Computed values

LiCd2AlO4 [I-42m] by MACE-MPA-0 (machine-learned potential) → energy of formation -2.0 eV/atom
ordered Ba2AuAs0.5P0.5 [P2/m] by DFT-PBEsol → energy of formation -0.8 eV/atom
D019 titanium trialuminide by DFT-HSE06 (remark: doubtful: it includes the strain energy of another functional's geometry) → energy relative to the I4/mmm structure 87.80 meV/atom
Ta2O5 (tantalum pentoxide) [C2/m], at a pressure of 3 GPa by DFT-HSE06 → calculated smallest direct gap 3.601 eV; vs expt.: Ta2O5 (Amm2) at ambient pressure: band gap = 4.0 eV (powder, diffuse reflectance)
TaMnRh2 [P4/mmm] by MACE-MPA-0 (machine-learned potential) → volume 15 Å³/atom
ordered In0.5Ga0.5As [Pmn21] by HISS → calculated smallest direct gap 0.967 eV; vs expt.: In0.5Ga0.5As (alloy, F-43m): band gap = 0.75 eV
NaLuO2 [P63/mmc] by PET-OMAD-S (machine-learned potential) → volume 13 Å³/atom
BSeCl [Amm2] by HSE06+D3 → longest distance from Se to its first shell of neighbours 1.961 Å
Sr4Zn2SbAsBi2 [Cm] by PBE0 → volume 33 Å³/atom
Ni2Al [Cmc21] by DFT-HSE06 → lowest optical phonon at the zone centre (negative if imaginary) 82.09 cm⁻¹
Ca2Ta2O7 (calcium pyrotantalate) [P-1] by DFT-r2SCAN → energy of formation -3.2 eV/atom
InB3P4 [P-4m2] by MACE-MPA-0 (machine-learned potential) → lowest optical phonon at the zone centre (negative if imaginary) 74.24 cm⁻¹
ordered W0.5Mo0.5O3 [R3m] by revPBE0 → lowest optical phonon at the zone centre (negative if imaginary) 43.61 cm⁻¹
w-indium nitride, uniaxial strain ε = -2.4% along [11-20] by DFT-PBEsol → volume 15 Å³/atom; vs expt.: unstrained InN (P63mc): volume = 15.39 Å³/atom (diffraction)
ordered Cd0.4Zn0.6Te [I-4m2] by DFT-r2SCAN → lowest optical phonon at the zone centre (negative if imaginary) 32.40 cm⁻¹
CdMn4Se4Te [Cm] by PBEsol+DMFT (remark: not the ground state) → largest lasting moment of a d shell in the paramagnet 4.798 μB, largest instantaneous moment of a d shell 4.819 μB